DFT results

Mg$_{2}$CdZnO$_{4}$ (Cm, #8); HSE06; calculated bandgap: 2.77 eV
Ni3Sn-type Ni$_{3}$In, Au replacing Ni, 1 in every 18 substituted; r2SCAN+rVV10; density of electronic states g(E) within roughly 0.4 eV on either side of the Fermi level: 0.823 states/eV per atom; maximum spin magnetic moment on a single atom: 0.388 μ_B
CaMg2Cu4, (100) film, about 8 Å thick (on the ordered crystal's own axes), with Ag for the outermost Cu; HSE06; work function φ: 4.04 eV
La5IrGa2 (Pbam), (010) surface, 6.0 Å film; PBEsol; work function φ: 2.67 eV
NaAlP2Se6, neutral Al-on-Na antisite in a sheet, 40-atom cell; r2SCAN; conduction band minimum below the vacuum level: 4.13 eV
Ge5Si4C (R3m), (11-20) surface, 5.7 Å film; HSE06; calculated bandgap: 0.00 eV
Ni$_{7}$Ge$_{2}$Si (100) (I4/mmm, #139), 5.4 Å thick layer; r2SCAN+rVV10 (remark: doubtful: it includes the strain energy of another functional's geometry); E$_{surf}$: 2.08 J/m²
Tl4InBr5 (I4/m), (110) surface, 7.3 Å film; PBEsol; E$_{surf}$: 0.12 J/m²
TiNi$_{3}$Zn$_{2}$ (10$\bar{1}$0) (P$\bar{3}$m1, #164), 3.5 Å thick layer; LDA; density of electronic states g(E) within roughly 0.2 eV on either side of the Fermi level: 0.566 states/eV per atom
1T-PtS2 (P-3m1), Nb substituting for Pt, 1 in 9; LDA (remark: doubtful: it includes the strain energy of another functional's geometry); ΔE$_{sub}$: -0.50 eV
SrCaAg$_{2}$As$_{2}$ (11$\bar{2}$0) (P$\bar{3}$m1, #164), 8.9 Å thick layer; r2SCAN; conduction band minimum below the vacuum level: 3.29 eV
rocksalt stannous selenide (110) (Fm$\bar{3}$m, #225), 6.3 Å thick layer; PBEsol; calculated bandgap: 0.00 eV [measured: bulk SnSe (orthorhombic distorted rock salt): band gap 0.9 eV (300 K, indirect)]
monoclinic nickel tungsten oxide, In replacing Ni, 1 in every 4 substituted; HSEsol (remark: not the ground state); calculated largest spacing between adjacent energy levels near the Fermi level: 3.191 eV; calculated ε(lowest unoccupied) − ε(highest occupied): 0.000 eV; net spin magnetization integrated over the cell: 5 μ_B; maximum spin magnetic moment on a single atom: 1.699 μ_B [measured: undoped NiWO4 (wolframite, P2/c): band gap 2.97 eV]
MnP-type platinum monosilicide, Nb replacing Si, 1 in every 16 substituted; PBEsol; ΔE$_{sub}$: 1.76 eV
ScZrRuFe (110) (F$\bar{4}$3m, #216), 8.9 Å thick layer; HSE03; density of electronic states g(E) within roughly 0.2 eV on either side of the Fermi level: 0.531 states/eV per atom; near-E$_{F}$ spin polarization: -17.47 %; maximum spin magnetic moment on a single atom: 2.757 μ_B
GaAlN$_{2}$ (R3m, #160), S replacing N (next to 1 Al and 3 Ga), 1 in every 16 substituted; PBEsol; ΔE$_{sub}$: 2.76 eV
IrNiSi$_{4}$ (11$\bar{2}$0) (R$\bar{3}$m, #166), 7.8 Å thick layer; r2SCAN; density of electronic states g(E) within roughly 0.2 eV on either side of the Fermi level: 0.366 states/eV per atom
strontium palladium copper germanide SrPdCuGe2 (I-4m2, No. 119); LDA; density of electronic states g(E) within roughly 0.4 eV on either side of the Fermi level: 0.449 states/eV per atom
CrNi$_{14}$Ga (P4/mmm, #123), neutral Ni vacancy (site 1 of 5), 32-atom supercell, referenced to the pure elements; PBEsol; defect formation enthalpy ΔH$_{f}$: 1.43 eV
barium magnesium tetrafluoride (010) (Cmc2$_{1}$, #36), 14.6 Å thick layer; HSE12; calculated smallest valence-to-conduction band gap at the same k-point: 9.111 eV [measured: bulk BaMgF4 (Cmc21): optical gap 9.5 eV (absorption onset from transmission and excitation spectra)]
MoNi$_{5}$ (100) (Cmmm, #65), 7.1 Å thick layer; PBEsol; density of electronic states g(E) within roughly 0.2 eV on either side of the Fermi level: 1.142 states/eV per atom
PtAgF$_{6}$ (P$\bar{3}$1c, #163); PBEsol; density of electronic states g(E) within roughly 0.4 eV on either side of the Fermi level: 0.790 states/eV per atom; modulus of rigidity (Hill average): 6.79 GPa; polycrystalline Young's modulus (Hill): 18.95 GPa; C$_{11}$: 41.65 GPa; C$_{12}$: 20.08 GPa; C$_{13}$: 25.29 GPa
Pt3NiAl4 (P4/mmm), Ag substituting for Pt (14-fold site), 1 in 12; HSE06; density of electronic states g(E) within roughly 0.4 eV on either side of the Fermi level: 0.270 states/eV per atom
Hf$_{2}$In$_{5}$ (100) (P4/mbm, #127), 5.1 Å thick layer; r2SCAN; work function φ: 4.26 eV
CaScZn$_{4}$ (F$\bar{4}$3m, #216), Zr replacing Sc, 1 in every 4 substituted; vdW-DF; density of electronic states g(E) within roughly 0.4 eV on either side of the Fermi level: 0.584 states/eV per atom
Mn5Si3-type Zr5Si3 (P63/mcm), Li substituting for Si, 1 in 12; r2SCAN; ΔE$_{sub}$: 3.52 eV
Nb$_{2}$Co (I4/mcm, #140); MS-B86bl; calculated bandgap: 0.00 eV
Mg$_{5}$La$_{2}$Y (C2/m, #12), Zr replacing Y, 1 in every 4 substituted; HSE06; density of electronic states g(E) within roughly 0.4 eV on either side of the Fermi level: 0.642 states/eV per atom
germanium (P4$_{2}$/mnm, #136); r2SCAN; lattice parameter along the a axis: 5.577 Å; lattice constant c: 10.02 Å
BaCF (C2/m, #12), N replacing C, 1 in every 8 substituted; PBEsol+D3(BJ) (remark: doubtful: it includes the strain energy of another functional's geometry); ΔE$_{sub}$: -1.83 eV
HfTi$_{2}$C (Cmmm, #65), neutral Hf vacancy, 36-atom supercell, referenced to the pure elements; SevenNet-0 (machine-learned potential); defect formation enthalpy ΔH$_{f}$: 3.20 eV
Ga$_{14}$PbAl$_{10}$N$_{25}$ (P1, #1); r2SCAN+rVV10; maximum spin magnetic moment on a single atom: 0.191 μ_B